First-principles data

Compound	Space group	System	Theory	Remark	Volume [Å³ per atom]	experiment
rhombohedral WIr3O8 (tungsten iridium oxide)	R-3, No. 148	-	DFT-LDA	-	10	-
Cs2KRbCa4Sb4	I4mm	-1% uniaxial strain along [100]	DFT (r2SCAN)	-	42	-
monoclinic ordered Sn0.5Ge0.5S0.75Se0.25	Cm, No. 8	+2% biaxial strain in the (001) plane	DFT (r2SCAN)	doubtful: it relaxed to a cell whose proportions differ from the given one's by over 8%	25	-
cubic ScCo2In intermetallic	Fm-3m, No. 225	-	MS2	-	15	-
hexagonal MgMoN2 (magnesium molybdenum nitride)	P6_3/mmc, No. 194	+0.8% biaxial strain in the (11-20) plane	DFT (r2SCAN)	-	10	unstrained MgMoN2 (P63/mmc): volume = 9.68 Å³/atom (298 K, diffraction)
epsilon1-Cu3Ge	-	-1.5% biaxial strain in the (001) plane	DFT (r2SCAN)	-	12	-
trigonal Mg2SrS3 (magnesium strontium sulfide)	P-3m1, No. 164	-	DFT (r2SCAN)	-	21	-
trigonal Pt2Ag intermetallic	P-3m1, No. 164	-	HSE12	-	16	-